First-principles data

HSE06+D3(BJ) gives SnSb6Te10 in #166 a calculated smallest direct gap of 0.423 eV.
DD-RSH-CAM gives C4H6N4O3Se2 in #2 (P = 1 GPa) a calculated smallest direct gap of 5.920 eV.
Measurements on PbO (P4/nmm) at ambient pressure find a smallest direct gap of 2.84 eV (300 K, optical absorption). HSE06+D3 gives β-PbO (P = 1 GPa) a calculated smallest direct gap of 3.310 eV.
LAK predicts that Pb2Sn2STe3 in #99 has a calculated smallest direct gap of 0.440 eV.
As measured, unstrained InSe (rhombohedral, R3m) has a smallest direct gap of 1.35 eV. HISS gives InSe in C2/m (+2% uniaxial strain along [100], other dimensions held) a calculated smallest direct gap of 2.251 eV.
In the lab, Ba2BiTaO6 (R-3) shows a band gap of 3.2 eV (film, 40 nm, optical absorption). HSE06@PBE gives Ba2BiTaO6 in Pmm2 (-3% uniaxial strain along [010], other dimensions held) a calculated smallest direct gap of 3.396 eV.
Experiment gives unstrained GeSe (Pnma) a smallest direct gap of 1.15 eV (single crystal, room-temperature absorption). mBJ predicts that α-GeSe in Pnma (+3% biaxial strain in the (001) plane) has a calculated smallest direct gap of 1.262 eV.
hybrid DFT (HSE06) gives Pb2Al2O5 in Immm a calculated smallest direct gap of 3.306 eV.
r2SCANh predicts that Zn2Al2S2Se3 in #164 has a calculated smallest direct gap of 1.793 eV.
Experimentally, unstrained HfO2 (monoclinic, P21/c) has a smallest direct gap of 5.61 eV (powder, 300 K, diffuse reflectance). GW (G₀W₀@PBE) gives monoclinic HfO2 in P21/c (-2.25% biaxial strain in the (001) plane) a calculated smallest direct gap of 5.785 eV.
HSE06+D3 predicts that CI2Se4 in Pna21 (at 2 GPa) has a calculated smallest direct gap of 2.256 eV and a hole mass (harmonic mean over directions) of 1.469 m_e.
When unstrained Si (Fd-3m) is measured, the smallest direct gap is 3.45 eV (low temperature). DFT (PBEsol) predicts that hexagonal diamond Si in #194 (biaxially strained by -1.2% in the (11-20) plane) (remark: doubtful: the gap is so narrow that the bands may be crossed or inverted) has a calculated smallest direct gap of 0.902 eV.
hybrid DFT (HSE06) predicts that Mg4TiSnO8 in P-1 (-0.5% biaxial strain in the (001) plane) has a calculated smallest direct gap of 4.336 eV.
hybrid DFT (HSE06) gives SiC2N4 in #224 (biaxially strained by +1% in the (001) plane) a calculated smallest direct gap of 5.588 eV, an energy relative to the unstrained cell of -0.054 meV/atom and a mean in-plane stress, positive in tension of -0.031 GPa.
HSE06+D3 predicts that SiCl4 in #217 (P = 1 GPa) has a calculated smallest direct gap of 7.498 eV and a hole mass (harmonic mean over directions) of 1.823 m_e.
PBEsol0 predicts that InSbS3 in #36 (lattice fixed to that of InSbSe3) has a calculated smallest direct gap of 2.350 eV.
hybrid DFT (HSE06) gives Rb2TaNbO6 in #44 ([010], [100] shear strain component = +1.12%) a calculated smallest direct gap of 3.857 eV, an energy relative to the unstrained cell of 0.552 meV/atom and a shear stress of 1.193 GPa.
vdW-DF-C09 gives Rb2AgBr7 in #139 a calculated smallest direct gap of 0.565 eV.
GW (G₀W₀@PBE) predicts that Mg7S2Te5 in R3m has a calculated smallest direct gap of 2.873 eV.
hybrid DFT (HSE06) predicts that WGeO4 in #52 (biaxially strained by +2% in the (001) plane) has a calculated smallest direct gap of 2.186 eV.
Experiment gives V2O5 (Pmmn) a smallest direct gap of 2.3 eV (powder, diffuse reflectance). DFT (PBEsol) predicts that V2O5 in #55 (remark: doubtful: it relaxed to a cell whose proportions differ from the given one's by over 8%) has a calculated smallest direct gap of 1.180 eV.
DFT (r2SCAN) predicts that CaMn2O5 in #59 (remark: doubtful) has a calculated smallest direct gap of 0.882 eV.
Experimentally, LaLuO3 (perovskite, Pnma) has an optical gap of 5.6 eV. hybrid DFT (HSE06) predicts that LaLuO3 in #167 has a calculated smallest direct gap of 5.668 eV.
HSE06+D3(BJ) predicts that TiSHCl in #160 has a calculated smallest direct gap of 2.272 eV and a hole mass (harmonic mean over directions) of 1.001 m_e.
hybrid DFT (HSE06) gives zinc-blende SiGe (ε_[001] = +1%, uniaxial) a calculated smallest direct gap of 2.473 eV, a hole mass (harmonic mean over directions) of 0.170 m_e, an energy relative to the unstrained cell of 1.097 meV/atom and a uniaxial stress, positive in tension of 1.246 GPa.
hybrid DFT (HSE06) predicts that Mg2BiSbO6 in #148 has a calculated smallest direct gap of 4.339 eV and a median energy of the optical transitions of 8.682 eV.
hybrid DFT (HSE06) predicts that InAl2GaAs2Bi2 in #8 (lattice fixed to that of InAl2GaAs2Sb2) has a calculated smallest direct gap of 0.449 eV and a median energy of the optical transitions of 3.819 eV.
DFT (r2SCAN) predicts that Ga5Al3P8 in #38 (ε_[001] = -1%, uniaxial) has a calculated smallest direct gap of 1.800 eV.
Hartree-Fock predicts that CS14 in #166 (P = 1.5 GPa) has a calculated smallest direct gap of 10.09 eV.
HSE06@PBE gives CdAlInS2Te2 in #5 a calculated smallest direct gap of 1.868 eV.
hybrid DFT (HSE06) gives Fe2Si8As3P5 in #1 (ordered, space group P1, 42% unlike pairs) a calculated smallest direct gap of 1.973 eV and an energy relative to the P1 order with 58% unlike pairs of -0.116 meV/atom.
HSE06+D3 predicts that C7H8S in #4 (P = 2 GPa) has a calculated smallest direct gap of 4.612 eV.